Computed values

We ran r²SCAN+U on Yb6Ni3Al7O24 (space group R-3c) and found that its density is 6.92 g/cm³ and its energy above competing phases is 37 meV/atom.
We ran r²SCAN+U on V3O5 (space group P-1) and found that its largest atomic moment is 1.53 μB, its magnetisation is 0.71 T and its lead of parallel spins over the best other order is 7.6 meV per magnetic atom. As measured, V3O5 (P2/c) has an ordered moment of 1.05 μB (for V, 1.5 K, neutron powder diffraction).
When ThRhSb (space group P63mc) is calculated with r2SCAN, the density is 10.64 g/cm³, the energy above competing phases is 85 meV/atom, the cohesive energy is 5.73 eV/atom and the states at Fermi level is 0.18 per eV per atom.
When LiZr2RuS6 (space group R-3) is calculated with r²SCAN+rVV10, the density is 4.06 g/cm³, the energy above competing phases is 118 meV/atom, the cohesive energy is 5.25 eV/atom and the states at Fermi level is 0.36 per eV per atom.
When LiBO2 (space group R-3m) is calculated with HSE06, the net moment is 0.0 μB per atom.
We ran PBE on MnVF6 (space group R-3) and found that its energy of formation is -2.7 eV per atom.
We ran r2SCAN on NaLuCr2O8 (space group I-4) and found that its density is 5.13 g/cm³, its energy above competing phases is -2 meV/atom and its cohesive energy is 5.26 eV/atom.
We ran PBE on K2As3 (space group Fmmm) and found that its volume is 33 Å³ per atom.
When HfO2 (space group C2/c) is calculated with HSE06, the volume is 11 Å³ per atom. In the lab, HfO2 (P21/c) shows a volume of 11.53 Å³/atom (diffraction).
We ran HSE06 on PbICl (space group Pnma) and found that its calculated least direct gap is 3.59 eV.
When Cs2LiTlF6 (space group Fm-3m) is calculated with HSE06, the calculated least direct gap is 5.53 eV, the density is 5.68 g/cm³ and the energy above competing phases is 35 meV/atom.
We ran r²SCAN+rVV10 on Cu3TeS3Cl (space group R3m) and found that its shear modulus is 16 GPa and its Young's modulus is 45 GPa.
We ran r2SCAN on Li2FeC (space group P6/mmm) (no spin) and found that its energy of formation is 0.5 eV per atom.
We ran HSE06 on TlPrHgTe3 (space group R3m) and found that its bulk modulus in HSE06 is 31 GPa, its shear modulus in HSE06 is 14 GPa and its Young's modulus in HSE06 is 36 GPa.
When Nb3In (space group P4/mmm) is calculated with r2SCAN, the volume is 19 Å³ per atom. In experiments on Nb3In (Pm-3n), the volume is 18.64 Å³/atom (diffraction).
We ran r²SCAN+rVV10 on alpha-TeI (space group P-1) and found that its volume is 39 Å³ per atom. Experimentally, TeI (P-1) has a volume of 38.50 Å³/atom (diffraction).